{"formula": "Zr₃Te₂S", "sg": "R32", "xc": "RPBE", "volume [Å³ per atom]": 23}
{"formula": "PbSiC2", "sg": "R3m", "xc": "DFT (PBEsol)", "volume [Å³ per atom]": 14}
{"formula": "Al₂CuTi", "sg": "Imm2", "xc": "EAM (force field)", "remark": "doubtful: it relaxed to a cell whose proportions differ from the given one's by over 8%", "volume [Å³ per atom]": 16}
{"formula": "1T-PtSe₂", "sg": "P3̄m1", "xc": "rev-vdW-DF2", "volume [Å³ per atom]": 21, "lab value": "volume = 20.18 Å³/atom (diffraction)"}
{"formula": "Al₄ZnMgO₈", "sg": "F4̄3m", "xc": "DFT (PBE)", "volume [Å³ per atom]": 10}
{"formula": "AlCoTi₄N₂", "sg": "P6̄m2", "xc": "PET-OMat-S (machine-learned potential)", "volume [Å³ per atom]": 12}
{"formula": "PbBeAsP", "sg": "R3m", "xc": "DFT (r2SCAN)", "volume [Å³ per atom]": 22}
{"formula": "AuAgNa₂TeSe", "sg": "Pmm2", "xc": "PET-MAD-S 1.6 (machine-learned potential)", "volume [Å³ per atom]": 24}
{"formula": "In2GaSb2Bi", "sg": "Imm2", "xc": "PET-MAD-S 1.6 (machine-learned potential)", "volume [Å³ per atom]": 34}
{"formula": "TaScO₄", "sg": "C2/m", "xc": "DFT (PBEsol)", "volume [Å³ per atom]": 14}
{"formula": "Mg3Ru2", "sg": "P4132", "xc": "MACE-MPA-0 (machine-learned potential)", "volume [Å³ per atom]": 17, "lab value": "volume = 16.68 Å³/atom (293 K, diffraction)"}
{"formula": "InScO₃", "sg": "R3̄", "xc": "DFT (r2SCAN)", "volume [Å³ per atom]": 12}
{"formula": "InGa2Al2As2P3", "sg": "Cm", "xc": "DFT (PBE)", "volume [Å³ per atom]": 23}
{"formula": "A15 Nb₃Sb", "xc": "AM05", "volume [Å³ per atom]": 18, "lab value": "volume = 18.24 Å³/atom (diffraction)"}
{"formula": "Na2CO3", "sg": "P63/mmc", "xc": "PBEsol+D3", "volume [Å³ per atom]": 12, "lab value": "Na2CO3 (C2/m): volume = 11.39 Å³/atom (110 K, diffraction)"}
{"formula": "CuAu-ordered Ga₀.₅Al₀.₅As", "xc": "GFN1-xTB (tight binding)", "volume [Å³ per atom]": 23}
{"formula": "MnNa₂Cl₄", "sg": "Pbam", "xc": "SevenNet-0 (machine-learned potential)", "volume [Å³ per atom]": 23, "lab value": "volume = 22.66 Å³/atom (diffraction)"}
{"formula": "Mg₆SiSn₂", "sg": "Immm", "xc": "PET-OMat-S (machine-learned potential)", "volume [Å³ per atom]": 25}
{"formula": "Ti₄ZrHfN₆", "sg": "C2", "xc": "MACE-MPA-0 (machine-learned potential)", "volume [Å³ per atom]": 10}
{"formula": "diamond cubic Si", "sg": "Fd-3m", "xc": "DFT (PBEsol)", "volume [Å³ per atom]": 20, "lab value": "volume = 20.02 Å³/atom (diffraction)"}
{"formula": "Bi₂Se₂S", "sg": "P2/m", "xc": "PBE+D3(BJ)", "volume [Å³ per atom]": 27}
{"formula": "thortveitite-type In2Ge2O7", "sg": "C2/m", "xc": "PET-OMat-S+D3(BJ) (machine-learned potential)", "volume [Å³ per atom]": 13, "lab value": "volume = 12.73 Å³/atom (300 K, diffraction)"}
{"formula": "ordered Ge₀.₂₅Sn₀.₇₅O₂", "sg": "P4̄m2", "xc": "MACE-MPA-0 (machine-learned potential)", "volume [Å³ per atom]": 28}
{"formula": "NiNaSe₂", "sg": "C2/c", "xc": "DFT (PBEsol)", "volume [Å³ per atom]": 21}